DFT results

Within HSE06, Cd4SSe3Te2Zn2 [#5] is found to have a cell volume per atom of 28.3 Å³ per atom.
Within PBEsol, AgAl2Cu3 [#65] (remark: without LO-TO splitting) is found to have an ω_max(Γ) of 332 1/cm.
MoSe8Sn2W [#156] (on the lattice of Sn2WMoS8) was studied in r²SCAN+rVV10 (remark: without LO-TO splitting), where its ω_max(Γ) equals 348 1/cm.
Within HSE06, Ag2SSe3SiZn [#1] is found to have an E_f of -0.53 eV atom⁻¹.
Within HSE06+D3(BJ), TiSnPtS6 [R3] (-1.2% biaxial strain in the (0001) plane) is found to have a calculated minimum direct band gap of 1.768 eV, a strain energy of 2.934 meV per atom and a ⟨σ∥⟩ (tension positive) of -2.007 GPa.
ordered MoSi0.5Ge0.5 [#47] was studied in HSE06, where its K0 equals 201 GPa.
Within mBEEF, H5IrSr2 [#107] (+2.4% uniaxial strain along [001]) is found to have a cell volume per atom of 14.4 Å³ per atom.
BaO6S2Sr [#148] was studied in HISS, where its K0 equals 50 GPa.
CMoNTi [#119] was studied in r2SCAN, where its near-Fermi-level density of states (DOS, window half-width ≈ 0.2 eV) equals 0.563 states/eV per atom.
Within HSE06, AsGa3InSb3 [#160] is found to have a cell volume per atom of 28.9 Å³ per atom.
Within optB88-vdW, Ba4CuPt2Sb4Zn [#44] is found to have a near-Fermi-level density of states (DOS, window half-width ≈ 0.4 eV) of 0.259 states/eV per atom.
Within PBEsol, ScSr2 [#139] is found to have an aggregate compressional wave velocity VP of 3.254 km/s, a polycrystalline transverse sound velocity of 1.857 km/s and a ΘD (elastic) of 180.7 K.
Within LDA+SOC, SSe5Zr3 [#156] (at 2 GPa) is found to have a calculated band gap of 0.00 eV.
S6Se2SnW3 [#156] was studied in HSE06+D3(BJ), where its E_f equals -0.66 eV atom⁻¹.
BeCs4Sb2 [#166] was studied in LDA, where its cell volume per atom equals 45.2 Å³ per atom.
MoN8Sc4W [#22] was studied in PBEsol, where its K0 equals 152 GPa.
Within PBEsol, LaSn2Zn [#129] (on the lattice of YZnSn2) is found to have a near-Fermi-level density of states (DOS, window half-width ≈ 0.2 eV) of 0.401 states/eV per atom.
Within optB88-vdW, C2N2NiSSe [#8] (remark: doubtful) is found to have an average electron effective mass of 1.37 mₑ.
B2Al2NAsP2 [C2] was studied in MS1, where its cell volume per atom equals 13.7 Å³ per atom.
V4N3 [I4/mmm] was studied in r2SCAN, where its cell volume per atom equals 9.4 Å³ per atom.
CaMg3Se4 [#8] (at 1 GPa) was studied in r2SCAN, where its cell length a equals 13.83 Å, its unit cell dimension b equals 4.545 Å, its lattice parameter c equals 8.108 Å, its mass per unit volume equals 3.450 g/cc, its mean nearest-neighbor separation equals 2.630 Å and its shortest Mg–neighbor distance in the first coordination shell equals 2.533 Å.
SnTi2Zn [#123] was studied in HSE06, where its lowest Γ-point phonon frequency excluding acoustic modes (imaginary reported as negative) equals 150.2 1/cm.
Within r2SCAN, Ba2H6Mg [#164] is found to have a cell length a of 5.694 Å, a lattice parameter c of 4.518 Å, a mass per unit volume of 3.992 g/cc and a mean nearest-neighbor separation of 2.140 Å. Experiment gives Ba2H6Mg (P-3m1) a = 5.726, c = 4.515 Å (powder, diffraction).
Within r2SCAN, PbZr3 [#63] is found to have a K0 of 102 GPa.